DFT results

NbAlO4 [P-4m2, #115] (pressurized to 20 GPa) was studied in GW (G₀W₀@PBEsol), where its computed band gap equals 3.80 eV.

Within r2SCAN0, GePb2O6 [C222, #21] is found to have a computed band gap of 3.01 eV.

SnHfLaNaO6 [I-4, #82] (ε_[110] = +0.8%, uniaxial) was studied in PBE0@PBE, where its computed band gap equals 6.91 eV.

Within DFT-HSE06, ZnMgO2 [P3m1, #156] is found to have a computed band gap of 3.61 eV. As measured, ZnMgO2 (alloy, P63mc) has a band gap of 4.5 eV (film).

CuLaRbO3 [Imm2, #44] (pressurized to 6 GPa) was studied in DFT-PBEsol, where its computed band gap equals 0.00 eV.

AlSc2N3 [I-4m2, #119] was studied in DFT-PBE, where its computed band gap equals 2.09 eV.

Within DFT-r2SCAN, zincblende CdTe ((001) plane strained biaxially by +1.5%) is found to have a computed band gap of 1.05 eV. As measured, unstrained CdTe (F-43m) has a band gap of 1.51 eV (single crystal, 300 K, optical absorption).

Within HSEsol, GeSi3C4 [P3m1, #156] is found to have a computed band gap of 2.82 eV.

Within HSE06@PBE, NaCs2Cl3 [P-3m1, #164] is found to have a computed band gap of 6.05 eV.

Within r2SCAN0, Sc3InN4 [Pmmm] is found to have a computed band gap of 2.74 eV.

Within HSE06@PBE, HfSi2O6 [C222, #21] (pressurized to 4 GPa) is found to have a computed band gap of 6.68 eV.

Within PBEsol0, InSc5N6 [P2/m, #10] (ε_[010] = +2%, uniaxial) is found to have a computed band gap of 2.15 eV.

Within mBJ, BiTlCs2F6 [Fm-3m, #225] is found to have a computed band gap of 4.25 eV.

Within DFT-PBEsol, Al2In4P3Sb3 [P3m1, #156] is found to have a computed band gap of 0.00 eV.

Within DFT-HSE06, vacancy-ordered double perovskite PbCs2Cl6 is found to have a computed band gap of 2.47 eV.

Within DFT-PBE, SnSi2 [Imma, #74] (strained +4.5% in shear between [100] and [001]) is found to have a computed band gap of 0.00 eV.